SrCa5O6 (space group C2/m) was studied in HSE06 hybrid DFT, where its theoretical minimum direct band gap equals 5.48 eV. Within HSE06 hybrid DFT, ZrPtSn (space group F-43m) is found to have a theoretical minimum direct band gap of 2.15 eV. double perovskite strontium copper tellurate was studied in r2SCAN+U, where its theoretical minimum direct band gap equals 2.23 eV. V7O13 (space group P-1) was studied in HSE06 hybrid DFT, where its theoretical minimum direct band gap equals 1.45 eV, its density equals 4.66 g/cm³ and its energy relative to the most stable decomposition products equals 24 meV per atom. Within HSE06 hybrid DFT, BaZn2O3 (space group Cmc2_1) is found to have a theoretical minimum direct band gap of 3.54 eV. Within HSE06 hybrid DFT, Li7TaO6 (space group R3) is found to have a theoretical minimum direct band gap of 6.36 eV and a theoretical electronic band gap Eg with SOC included of 6.09 eV. Li2HgGeSe2S2 (space group C2) was studied in HSE06 hybrid DFT, where its theoretical minimum direct band gap equals 2.27 eV and its theoretical electronic band gap Eg with SOC included equals 2.19 eV. Within HSE06 hybrid DFT, potassium dodecahydro-closo-dodecaborate (K2B12H12) (space group Fm-3) is found to have a theoretical minimum direct band gap of 6.90 eV. Within HSE06 hybrid DFT, Pb2HfZrO6 (space group R3) is found to have a theoretical minimum direct band gap of 4.10 eV. half-Heusler ZrPdSn was studied in HSE06 hybrid DFT, where its theoretical minimum direct band gap equals 1.45 eV. Within HSE06 hybrid DFT, Sb2Se2S (space group Pnma) is found to have a theoretical minimum direct band gap of 1.71 eV. As measured, Sb2Se2S (alloy, Pnma) has a band gap of 1.25 eV (nanostructure, optical absorption). Within r2SCAN+U, PbSb2O6-type manganese antimonate is found to have a theoretical minimum direct band gap of 2.06 eV and a theoretical electronic band gap Eg with SOC included of 2.07 eV. When MnSb2O6 (P321) is measured, the band gap is 1.78 eV (nanostructure, photoacoustic spectroscopy). Within HSE06 hybrid DFT, O3-lithium chromium oxide is found to have a theoretical minimum direct band gap of 5.04 eV, a density of 4.35 g/cm³ and an energy relative to the most stable decomposition products of -145 meV per atom. BeSnSb2 (space group I-42d) was studied in HSEsol, where its theoretical minimum direct band gap equals 0.75 eV, its density equals 5.67 g/cm³ and its energy relative to the most stable decomposition products equals -28 meV per atom. CaZrGeO5 (space group P-1) was studied in HSE06 hybrid DFT, where its theoretical minimum direct band gap equals 5.69 eV, its density equals 4.42 g/cm³ and its energy relative to the most stable decomposition products equals 5 meV per atom. Within HSE06 hybrid DFT, Ca2AsI (space group R-3m) is found to have a theoretical minimum direct band gap of 2.62 eV. Within HSEsol, SrAg3F6 (space group Cmmm) is found to have a theoretical minimum direct band gap of 1.96 eV, a density of 5.23 g/cm³ and an energy relative to the most stable decomposition products of 47 meV per atom. Within HSE06 hybrid DFT, BaLaF5 (space group P4/nmm) is found to have a theoretical minimum direct band gap of 8.56 eV and a theoretical electronic band gap Eg with SOC included of 8.53 eV. BaGeN2 (space group Cmce) was studied in HSE06 hybrid DFT, where its theoretical minimum direct band gap equals 3.41 eV and its theoretical electronic band gap Eg with SOC included equals 3.41 eV. WSeS (space group P-6m2) was studied in HSE06 hybrid DFT, where its theoretical minimum direct band gap equals 1.31 eV. Experiment gives WSeS (alloy, P63/mmc) an optical gap of 1.77 eV (1 layer, micro-photoluminescence peak). barium triselenide (BaSe3) (space group P-42_1m) was studied in HSE06 hybrid DFT, where its theoretical minimum direct band gap equals 1.99 eV and its theoretical electronic band gap Eg with SOC included equals 1.84 eV. In experiments on BaSe3 (P-421m), the smallest direct gap is 1.7 eV (powder, optical absorption edge) and the band gap is 1.6 eV (powder, optical absorption edge). Within HSE06 hybrid DFT, Mn2Sn3O8 (space group C2/m) is found to have a theoretical minimum direct band gap of 2.37 eV. GaAl2N3 (space group Cm) was studied in HSE06 hybrid DFT, where its theoretical minimum direct band gap equals 4.68 eV and its theoretical electronic band gap Eg with SOC included equals 4.68 eV. In the lab, GaAl2N3 (alloy, P63mc) shows a band gap of 4.87 eV (film, optical transmittance and reflectance). AgPd2Se3 (space group P-3m1) was studied in HSE06 hybrid DFT, where its theoretical minimum direct band gap equals 0.30 eV and its theoretical electronic band gap Eg with SOC included equals 0.16 eV.